Calculated properties

Calculations on NiCoFe [P3m1] (+1% biaxial strain in the (0001) plane) with DFT (LDA) yield a magnetic moment per atom of 1.57 μ_B/atom. Measurements on unstrained Fe0.333Co0.333Ni0.333 (alloy, Fm-3m) find a saturation moment per atom of 1.702 μB (5 K, SQUID magnetometry).

Calculations on Na4MgMn3F12 [Cmmm] with DFT-r2SCAN yield a magnetic moment per atom of 0.25 μ_B/atom.

With DFT-PBE, we obtain for In5Tl4Co4La11 [Cmmm] a magnetic moment per atom of 0.00 μ_B/atom.

With PBE+U, we obtain for Mn7YO12 [Im-3] a magnetic moment per atom of 1.40 μ_B/atom.

With DFT-PBE, we obtain for Zn3Mn2Ba [Cmcm] a magnetic moment per atom of 1.11 μ_B/atom.

Calculations on Cu3Fe3Sb2 [P-4m2] with DFT-PBEsol yield a magnetic moment per atom of 0.87 μ_B/atom.

With r2SCAN+rVV10, we obtain for Co3Mn [P4/mmm] (+2% biaxial strain in the (001) plane, other dimensions held) a magnetic moment per atom of 2.27 μ_B/atom. In the lab, unstrained Co0.75Mn0.25 (alloy, Fm-3m) shows a saturation moment per atom of 0.5 μB (magnetisation).

With DFT-PBE, we obtain for PtRuMn6N2 [P4/mmm] (+1% biaxial strain in the (110) plane) (remark: doubtful) a magnetic moment per atom of 1.21 μ_B/atom.